| crystal | space group | system | theory | remark | result | measured |
|---|---|---|---|---|---|---|
| WMn2Sr3O9 | P63mc | - | PBE+U | - | lattice parameter a 5.686 Å; lattice parameter c 14.36 Å | - |
| MoWGe2Si2 | Cm | biaxial ε_∥ = +1.2%, (010) plane | r²SCAN | - | lattice parameter a 8.747 Å; lattice constant b 3.247 Å; lattice parameter c 6.609 Å; calculated density 9.197 g/cc; mean nearest-neighbour distance 2.636 Å; shortest Si–neighbor distance in the first coordination shell 2.629 Å | - |
| Al12WNbTa2 | Pmmm | under 10 GPa | PBEsol | - | lattice parameter a 3.749 Å; lattice constant b 7.466 Å; lattice parameter c 8.271 Å; calculated density 6.903 g/cc; mean nearest-neighbour distance 2.641 Å; shortest W–neighbor distance in the first coordination shell 2.631 Å | - |
| SnZrBa2O6 | P4/mmm | biaxial ε_∥ = +2.4%, (110) plane | PBEsol | - | lattice parameter a 5.891 Å; lattice parameter c 4.273 Å; calculated density 6.507 g/cc; mean nearest-neighbour distance 2.256 Å; shortest Zr–neighbor distance in the first coordination shell 2.056 Å; longest Zr bond length in the first coordination shell 2.136 Å | - |
| MnCaO2 | C2/m | biaxial ε_∥ = -0.8%, (001) plane | PBE | - | lattice parameter a 5.660 Å; lattice constant b 3.276 Å; lattice parameter c 5.659 Å; calculated density 4.272 g/cc; mean nearest-neighbour distance 2.286 Å; shortest Mn–neighbor distance in the first coordination shell 2.264 Å | - |
| Sn2OF2 | C2/m | biaxial ε_∥ = -0.8%, (100) plane | rev-vdW-DF2 | doubtful: the cell may not be fully relaxed | lattice parameter a 9.264 Å; calculated density 5.237 g/cc; mean nearest-neighbour distance 2.137 Å; shortest O–neighbor distance in the first coordination shell 2.078 Å; longest O bond length in the first coordination shell 2.124 Å; strain along the (100) plane normal 0.580 % | Sn2OF2 (C2/m): a = 9.296, b = 8.076, c = 5.074 Å (diffraction structure determination, on the paper's own axes); unstrained Sn2OF2 (C2/m): density = 5.11 g/cm³ (single crystal, measured density) |
| H2YGaO4 | Pm | -3% biaxial strain in the (001) plane | PBE | - | lattice parameter a 4.543 Å; lattice constant b 3.186 Å; lattice parameter c 5.322 Å; calculated density 4.842 g/cc; mean nearest-neighbour distance 1.425 Å; shortest H–neighbor distance in the first coordination shell 1.025 Å | - |
| ordered InP0.25As0.75 | P3m1 | - | PBE | - | lattice parameter a 4.328 Å; lattice parameter c 14.22 Å; calculated density 5.147 g/cc; mean nearest-neighbour distance 2.642 Å | - |
| InGaO3 | R-3 | +2.4% biaxial strain in the (0001) plane | PBE | - | lattice parameter a 5.432 Å; lattice parameter c 14.04 Å; calculated density 6.456 g/cc; mean nearest-neighbour distance 2.039 Å; shortest In–neighbor distance in the first coordination shell 2.158 Å; longest In bond length in the first coordination shell 2.319 Å | - |
| Mo3Ni | Pm-3m | - | PBEsol | - | lattice parameter a 3.830 Å; calculated density 10.25 g/cc; mean nearest-neighbour distance 2.708 Å | - |
| Pb4Hg3InNa8 | P-6m2 | biaxial ε_∥ = -1.5%, (0001) plane | PBE | - | lattice parameter a 5.175 Å; lattice parameter c 20.50 Å; calculated density 6.038 g/cc; mean nearest-neighbour distance 3.183 Å; shortest Hg–neighbor distance in the first coordination shell 2.988 Å; longest Hg bond length in the first coordination shell 3.662 Å | - |
| NiPdSi2 | P21 | +1.5% biaxial strain in the (100) plane | r²SCAN | - | lattice parameter a 4.395 Å; lattice constant b 4.955 Å; lattice parameter c 4.734 Å; calculated density 7.138 g/cc; mean nearest-neighbour distance 2.375 Å; shortest Pd–neighbor distance in the first coordination shell 2.397 Å | - |